Computed values

VMoS2Se2 (P3m1) by LDA → D(E) averaged from about 0.4 eV below to about 0.4 eV above E$_F$ 0.383 states/eV per atom, spin polarization near the Fermi level -8.64 %, maximum spin magnetic moment on a single atom 0.413 μ_B
monoclinic W$_2$TaC$_3$ (Pm, No. 6) by WC → computed band gap 0.00 eV
rhombohedral SiC$_3$ (R3m, No. 160), P$_\text{C}$ (next to 3 C and 1 Si), biaxial ε$_∥$ = -0.75% in (0001) ({111} in cubic indices), 1/21 substitution by mBJ → computed largest gap near E$_F$ 1.619 eV, computed electronic gap between occupied and empty levels 0.000 eV
monoclinic Zr$_2$SiGe(010) slab (P2$_1$/m, No. 11), 7.7 Å thick by LDA → D(E) averaged from about 0.2 eV below to about 0.2 eV above E$_F$ 0.532 states/eV per atom
SnNb$_3$S$_8$, two-dimensional crystal by PBE → vacuum work function 5.53 eV
orthorhombic VNbTi$_2$Si$_8$ (Pmm2, No. 25) by PBE → heat of formation -0.45 eV atom⁻¹
D1a Ni$_4$W(110) slab, 12.0 Å thick by PBE → vacuum work function 4.34 eV
tetragonal Al$_3$Zr, Zn$_\text{Al}$ (site 2 of 3), 3.33% Zn substitution by rSCAN → D(E) averaged from about 0.4 eV below to about 0.4 eV above E$_F$ 0.258 states/eV per atom
Zn (Fm-3m) by PBEsol → D(E) averaged from about 0.4 eV below to about 0.4 eV above E$_F$ 0.313 states/eV per atom
tetragonal TiNbBa$_2$O$_6$ (P4/mmm, No. 123) by PBEsol → D(E) averaged from about 0.4 eV below to about 0.4 eV above E$_F$ 0.199 states/eV per atom
rhombohedral AlGaScInO$_6$ (R3, No. 146), Pb$_\text{In}$, substituted fraction x = 1/4 by LDA (remark: doubtful: it includes the strain energy of another functional's geometry) → substitution energy E$_{sub}$ 2.55 eV
tetragonal Hf$_2$GeSiO$_8$ (I$\bar{4}$, No. 82), neutral Va$_\text{O}$ (next to 1 Si), 24-atom supercell, referenced to the pure elements by PBE → formation energy E$_f$ 5.75 eV
W$_2$Nb$_2$S$_4$Te$_3$Se, two-dimensional crystal by PBE (remark: doubtful: it includes the strain energy of another functional's geometry) → mixing energy relative to isostructural NbWS$_2$Se$_2$ and NbWS$_2$Te$_2$ sheets 0.027 meV/atom
rhombohedral ZnCdTe$_2$(11$\bar{2}$0) slab (R3m, No. 160), 4.5 Å thick by PBEsol+D3(BJ) (remark: doubtful: it includes the strain energy of another functional's geometry) → specific surface energy 0.42 J/m^2
orthorhombic Ni$_2$Pd (Immm, No. 71) by PET-OMat-S (machine-learned potential) → V/N 12.4 Å³/atom
HgZnF4 (Cmmm), (100) surface, 7.0 Å film by LDA → electron affinity χ 6.93 eV
monoclinic Ni$_2$PtCoSi$_4$ (Pm, No. 6) by r2SCAN → computed band gap 0.00 eV
1T-SnSe$_2$ (P$\bar{3}$m1, No. 164), two-dimensional crystal, 3L by HSEsol → computed minimum direct band gap 1.518 eV; vs observed: bulk SnSe2 (P-3m1): smallest direct gap = 1.62 eV (optical measurement)
trigonal CuPtCo(11$\bar{2}$0) slab (P3m1, No. 156), 6.6 Å thick by PBEsol → specific surface energy 2.23 J/m^2
LuLaTe$_6$, two-dimensional crystal by PBE (remark: doubtful: the cell and its end members may not have kept one structure) → mixing energy relative to isostructural LaTe$_3$ and LuTe$_3$ sheets 9.707 meV/atom
tetragonal CoLaSi(100) slab (P4/nmm, No. 129), 10.1 Å thick by LDA → vacuum work function 3.21 eV; vs observed: CoLaSi (P4/nmm): work function = 2.7 eV
InSb(110) slab, 11.5 Å thick by vdW-DF-C09 → ionization energy 4.46 eV; vs observed: ionisation energy = 4.77 eV (single crystal, (110) face, photoelectric threshold)
tetragonal Ti$_2$ZrHfN$_4$ (I$\bar{4}$m2, No. 119), neutral Va$_\text{Ti}$ (site 1 of 2), 32-atom supercell, referenced to the pure elements by PBEsol (remark: doubtful: it includes the strain energy of another functional's geometry) → formation energy E$_f$ 3.18 eV
monoclinic CuAgCo$_2$(010) slab (Cm, No. 8), 6.5 Å thick by vdW-DF-cx → magnetic moment 0.85 Bohr magnetons per atom